First-principles data

## cubic Sr$_{6}$ZrO$_{8}$ (space group No. 225)
r2SCAN results
remark: without LO-TO splitting
highest phonon wavenumber at q = 0 (without LO–TO splitting): 572 cm-1

## trigonal Ba$_{3}$FeBi$_{2}$O$_{9}$ (space group No. 164), under +2.25% shear between [11$\bar{2}$0] and [1$\bar{1}$00]
PBEsol results
density of states within about 0.4 eV of the Fermi energy: 0.190 states/eV per atom
spin polarization near the Fermi level: -40.08 %
largest on-site spin moment: 2.632 μ_B
E$_{strain}$: 1.378 meV atom⁻¹
shearing stress (τ): 1.309 GPa

## cubic BeO$_{2}$ (space group No. 205), +2% biaxial strain parallel to (001), zero out-of-plane strain
HSE06 results
calculated direct band gap: 6.603 eV

## tetragonal FeIr$_{2}$Mg$_{3}$ (space group No. 123)
BEEF-vdW results
remark: not the ground state
mean atomic volume: 16 Å³ per atom

## orthorhombic TiRh$_{2}$Si (space group No. 69)
HSE06 results
mean atomic volume: 13 Å³ per atom

## orthorhombic In$_{3}$GaAs$_{3}$Sb (space group No. 25)
HSE06 results
remark: without LO-TO splitting
highest phonon wavenumber at q = 0 (without LO–TO splitting): 241 cm-1

## rhombohedral CuZr$_{2}$N (space group No. 166)
MS-PBEl results
remark: doubtful: it includes the strain energy of another functional's geometry
ΔH$_{f}$: -0.8 eV per atom

## hexagonal ScCdGa (space group No. 187)
BLYP results
density of states within about 0.2 eV of the Fermi energy: 0.726 states/eV per atom
Fermi-surface average of v$_{F}$: 4.279 10⁵ m/s

## tetragonal Cu$_{2}$CdTiS$_{4}$ (space group No. 121), -0.5% strain applied along the [100] axis
r2SCAN results
E$_{strain}$: 0.063 meV atom⁻¹
uniaxial normal stress (compression negative): -0.199 GPa

## cubic MgTiRhGa (space group No. 216)
HSE06 results
ΔH$_{f}$: -0.6 eV per atom

## TiAl2Si (space group I-4m2)
r2SCAN results
ρ$_{0λ}$ within the basal plane: 44.80 10⁻¹⁶ Ω m²
ρ$_{0}$ × λ (∥ c): 77.13 10⁻¹⁶ Ω m²

## cubic LuNi$_{4}$Au (space group No. 216)
r2SCAN+rVV10 results
mean atomic volume: 13 Å³ per atom

## trigonal IrPt$_{2}$Al$_{2}$ (space group No. 164), pressure: 10 GPa
vdW-DF3-opt1 results
mean atomic volume: 15 Å³ per atom

## NbCo2Cu (space group Fm-3m), on the lattice of NbCo2Al
HSE03 results
density of states within about 0.2 eV of the Fermi energy: 0.444 states/eV per atom
spin polarization near the Fermi level: -8.77 %
largest on-site spin moment: 1.970 μ_B

## A15 Zr3Au (space group Pm-3n)
SCAN+rVV10 results
calculated VBM–CBM gap: 0.0 eV
experiment: band gap 0 eV (a metal, no gap)

## altaite (PbTe), +3.6% strain applied along the [111] axis
SG4 results
softest optical mode frequency at q = 0 (negative if unstable): 37.86 cm-1

## orthorhombic HgZn$_{3}$STe$_{3}$ (space group No. 38)
PBEsol results
ΔH$_{f}$: -0.4 eV per atom

## Ni2SnSb (space group P-6m2), +2.4% biaxial strain in the (0001) plane, other dimensions held
HSE06 results
calculated VBM–CBM gap: 0.0 eV

## ScTaO4 (space group P21/c)
HSE06 results
calculated VBM–CBM gap: 4.2 eV

## rhombohedral SrNiF$_{6}$ (space group No. 166), ε$_{biax}$ = -1.5% in the (11$\bar{2}$0) plane
PBEsol results
mean atomic volume: 12 Å³ per atom
experiment: unstrained SrNiF6 (R-3m): volume 12.02 Å³/atom (diffraction)

## monoclinic Ga$_{3}$Al$_{2}$As$_{3}$P$_{2}$ (space group No. 8), under +2.25% shear between [001] and [010]
HSE06 results
softest optical mode frequency at q = 0 (negative if unstable): 74.67 cm-1

## orthorhombic Cs$_{2}$Ag$_{2}$SiC$_{3}$ (space group No. 25)
MACE-MPA-0 (machine-learned potential) results
ΔH$_{f}$: 0.5 eV per atom

## β-NiAl, +2% strain applied along the [110] axis
PET-MAD-S 1.6 (machine-learned potential) results
mean atomic volume: 12 Å³ per atom
experiment: unstrained NiAl (Pm-3m): volume 11.96 Å³/atom (diffraction)

## orthorhombic WMoPt$_{2}$ (space group No. 25)
PBEsol results
remark: without LO-TO splitting
highest phonon wavenumber at q = 0 (without LO–TO splitting): 219 cm-1